Calculated properties

At the GGA-PBE level, rock-salt MgS (Fm-3m) (at 5 GPa) shows a volume of 16.8 Å³ per atom. In experiments on MgS (Fm-3m) at ambient pressure, the volume is 17.61 Å³/atom (diffraction).
According to PET-OMat-S+D3(BJ) (machine-learned potential), ordered In0.5Ga0.5S (P3m1, #156) has a volume of 23.7 Å³ per atom.
At the GFN1-xTB (tight binding) level, fluorite-type CoSi2 ((111) in-plane biaxial strain of -1.5%) shows a volume of 13.5 Å³ per atom. In the lab, unstrained CoSi2 (Fm-3m) shows a volume of 12.87 Å³/atom (diffraction).
At the PW91 level, SrAl2Si2 (P-3m1) shows a volume of 22.9 Å³ per atom.
At the r²SCAN level, Pd6GeSi2 (P-62m) shows a volume of 14.5 Å³ per atom.
According to PBE+U, RbTlNiO2 (Cccm, #66) has a volume of 19.4 Å³ per atom.
According to GGA-PBEsol, TiMg (Pm-3m, #221) has a volume of 18.4 Å³ per atom.
At the MACE-MPA-0 (machine-learned potential) level, CuNi7 (Fm-3m, #225) shows a volume of 11.0 Å³ per atom.
According to PBE+D3(BJ), MoVS3Se (P3m1, #156) ((0001) in-plane biaxial strain of -3.6%) has a volume of 16.4 Å³ per atom.
According to optB88-vdW, zinc-blende GaSb (F-43m) has a volume of 30.5 Å³ per atom.
According to PET-OMat-S (machine-learned potential), W6AlSiC4 (P-6m2) has a volume of 12.3 Å³ per atom.
At the WC level, ordered Ge0.25Si0.75 (P21/m, #11) shows a volume of 20.7 Å³ per atom.